Simulation summary

When KCdAs [P4/nmm] is calculated with DFT-r2SCAN, the calculated bandgap is 0.7 eV.
We ran DFT-HSE06 on Na4MgIn(PO4)3 [R3c] and found that its calculated bandgap is 5.7 eV.
When Ba2VCl6 [P21/c] is calculated with DFT-HSE06, the calculated bandgap is 4.4 eV.
We ran DFT-HSE06 on BaAg2GeTe4 [I222] and found that its calculated bandgap is 0.0 eV.
We ran DFT-HSE06 on Sr2Sn [Pnma] and found that its calculated bandgap is 0.6 eV.
When Cd3MnTe4 [Pmm2] is calculated with DFT-HSE06, the calculated bandgap is 1.9 eV.
When chalcopyrite AgInS2 [I-42d] is calculated with r2SCAN+rVV10, the calculated bandgap is 0.8 eV. When it is measured, the band gap is 1.9 eV (chalcopyrite).
We ran DFT-HSE06 on CuGeAsS [Pca21] and found that its calculated bandgap is 1.1 eV.
When Mg4VO5 [R-3m] is calculated with r2SCANh, the calculated bandgap is 3.1 eV.
We ran DFT-HSE06 on Ag2In2Te3S [C2] and found that its calculated bandgap is 1.1 eV.
We ran DFT-HSE06 on InAsS [Pnma] and found that its calculated bandgap is 1.6 eV.
We ran DFT-HSE06 on LiGe2N3 [Cmc2_1] and found that its calculated bandgap is 4.4 eV. Experimentally, LiGe2N3 (Cmc21) has a band gap of 4.16 eV.
We ran DFT-r2SCAN on Hf4CN [Imma] and found that its calculated bandgap is 0.0 eV.
We ran DFT-HSE06 on Ba2ScUO6 [Fm-3m] and found that its calculated bandgap is 4.0 eV.
We ran DFT-HSE06 on K4MgF6 [R-3c] and found that its calculated bandgap is 8.5 eV.
We ran G0W0 with spin-orbit coupling on HfTi2N4 [Fd-3m] and found that its calculated bandgap is 1.2 eV.